DFT results

At the HSE06@PBE level, lithium niobate in Pnma, #62 shows a calculated smallest direct gap of 4.514 eV. In the lab, LiNbO3 (R3c) shows a smallest direct gap of 4.0 eV (single crystal, 298 K, direct transition).
At the PBEsol level, beta-germanium nitride in P6_3/m, #176 (input structure in space group P63/m) shows a calculated smallest direct gap of 1.685 eV.
At the PBE+D3(BJ) level, Zn3CdS3Se in P3m1, #156 shows a calculated smallest direct gap of 1.401 eV.
At the HSE06@PBE level, WSi3O8 in C2, #5 (+1% axial strain in the [001] direction) shows a calculated smallest direct gap of 2.807 eV.
At the PBEsol level, an atomically thin sheet of cadmium iodide shows a calculated smallest direct gap of 2.657 eV.
According to WC, rutile GeO2 in P42/mnm (-0.8% uniaxial strain along [100]) has a calculated smallest direct gap of 1.567 eV. In the lab, unstrained GeO2 (rutile, P42/mnm) shows a band gap of 4.68 eV.
At the HSE06 level, AlGaNa2O4 in P-3m1, #164 (fixed Cu2GaAlO4 cell) shows a calculated smallest direct gap of 3.849 eV.
According to WC+SOC, mercuric fluoride in P4_2/mnm, #136 has a calculated smallest direct gap of 1.947 eV.
At the PBE level, InGa2P2Sb in Imm2 (remark: doubtful: the gap is so narrow that the bands may be crossed or inverted) shows a calculated smallest direct gap of 0.114 eV.
According to rev-vdW-DF2, SnGe3Te4 in Pm, #6 (biaxially strained by +3% in the (001) plane) has a calculated smallest direct gap of 0.459 eV.
At the GW (G0W0 from PBE) level, sulfur in P3_221, #154 (+1.5% axial strain in the [1-100] direction) shows a calculated smallest direct gap of 3.230 eV.
According to PBE+SOC, KCsH2 in R-3m, #166 has a calculated smallest direct gap of 2.542 eV.
According to PBE+rVV10L, WMo2S6 in Cm (-1.5% biaxial strain in the (001) plane) has a calculated smallest direct gap of 1.307 eV.
According to HSE06@PBE, SnC in P63mc has a calculated smallest direct gap of 1.442 eV.
At the r²SCAN level, Hg3ZnS2Se2 in Cm (on the lattice of Cd3ZnS2Se2) (remark: doubtful: the gap is so narrow that the bands may be crossed or inverted) shows a calculated smallest direct gap of 0.090 eV.
According to r²SCAN, indium oxide in Pbcn, #60 (biaxially strained by +1% in the (001) plane) has a calculated smallest direct gap of 1.497 eV. When unstrained In2O3 (Ia-3) is measured, the band gap is 2.6 eV.
According to r²SCAN, AgBiO2 in P21/m has a calculated smallest direct gap of 2.075 eV.
At the GW (G0W0 from PBE) level, NbTaAl2N4O2 in P1, #1 shows a calculated smallest direct gap of 4.536 eV.
At the HSE06 level, Ge7Si in P3m1, #156 shows a calculated smallest direct gap of 0.625 eV.
According to HSE03, TiHf2SiO8 in I-4m2, #119 has a calculated smallest direct gap of 5.268 eV.
According to PBE, Ca2PbHf3O9 in P4/mmm (at 4 GPa) has a calculated smallest direct gap of 3.028 eV.
According to HSE06@PBE, Rb2Mg2SbBi in P4mm, #99 (+2% axial strain in the [001] direction) has a calculated smallest direct gap of 1.167 eV.
According to HSE06@PBE, SnZnO2 in Imma, #74 (under an applied pressure of 2 GPa) has a calculated smallest direct gap of 2.458 eV.
At the r²SCAN level, Pb2SSe in C2/m shows a calculated smallest direct gap of 0.696 eV. Experiment gives PbS0.5Se0.5 (alloy, Fm-3m) a band gap of 0.33 eV (300 K).
At the PBE level, InSc2N3 in P-3m1, #164 shows a calculated smallest direct gap of 2.103 eV.
At the HSE06 level, ZrTiS3Se in P3m1 (+3.6% shear strain between [1-100] and [0001]) shows a calculated smallest direct gap of 0.951 eV.
According to HSE06, ZnCdMgO3 in P3m1, #156 has a calculated smallest direct gap of 1.242 eV.
At the PBE level, TiGeO4 in Cmmm, #65 (+1% biaxial strain parallel to (010), zero out-of-plane strain) shows a calculated smallest direct gap of 1.254 eV.
According to HSE06@PBE, CSi3O8 in P3m1, #156 has a calculated smallest direct gap of 7.149 eV.
According to HSE06@PBE, SnSi4Ge5 in I-4, #82 (-1% axial strain in the [100] direction) has a calculated smallest direct gap of 1.686 eV.
According to PBE+D2, LiAgCl2 in R-3m, #166 (+1% axial strain in the [0001] direction) has a calculated smallest direct gap of 3.047 eV.
At the PBE0@PBE level, SnHfS2Se2 in P3m1, #156 shows a calculated smallest direct gap of 2.804 eV.